{"formula": "GePdSr2", "sg": "Amm2, orthorhombic", "xc": "SCAN+rVV10", "remark": "doubtful: it includes the strain energy of another functional's geometry", "E_f [eV atom⁻¹]": -0.69}
{"formula": "AsP3", "sg": "P1, triclinic", "xc": "rVV10", "remark": "doubtful", "b lattice parameter [Å]": 4.500}
{"formula": "MgSnN2", "sg": "I-42d", "experiment": "MgSnN2 (alloy, Fm-3m): band gap = 2.3 eV", "xc": "HLE16", "calculated lowest direct band-gap energy E_dir [eV]": 1.825}
{"formula": "P3PbSbSn2Zn", "sg": "P1, triclinic", "case": "-1% biaxial strain in the (100) plane", "xc": "DFT (PBEsol)", "remark": "without LO-TO splitting", "highest phonon wavenumber at q = 0 (without LO–TO splitting) [1/cm]": 333}
{"formula": "AlCu2SSe3Tl", "sg": "P1, triclinic", "xc": "SevenNet-l3i5 (machine-learned potential)", "incompressibility [GPa]": 60}
{"formula": "HfVGa", "sg": "P4/nmm", "xc": "r²SCAN-L", "remark": "doubtful: it includes the strain energy of another functional's geometry", "E_f [eV atom⁻¹]": -0.37}
{"formula": "Al5Re", "sg": "Amm2, orthorhombic", "xc": "DFT (r2SCAN)", "calculated bandgap energy [eV]": 0.00}
{"formula": "Bi2CoO6", "sg": "P-31m, trigonal", "xc": "EV93", "DOS within ~0.2 eV of E_F [states/eV per atom]": 0.285, "spin polarization near the Fermi level [%]": -93.57, "largest atomic spin magnetic moment [μB]": 2.655}
{"formula": "LiRhSnZr", "sg": "F-43m, cubic", "case": "-2.25% biaxial strain in the (001) plane", "xc": "hybrid DFT (HSE06)", "calculated lowest direct band-gap energy E_dir [eV]": 2.275}
{"formula": "Ag3C6LiNa2", "sg": "R32, rhombohedral", "case": "+0.75% uniaxial strain along [11-20]", "xc": "DFT (PBEsol)", "calculated bandgap energy [eV]": 1.94}
{"formula": "Ta2CSn", "sg": "R-3m", "xc": "DFT (PBEsol)", "E_f [eV atom⁻¹]": -0.40}
{"formula": "Bi2O2Te", "sg": "I4/mmm", "xc": "hybrid DFT (HSE06)", "volume [Å³/atom]": 20.1}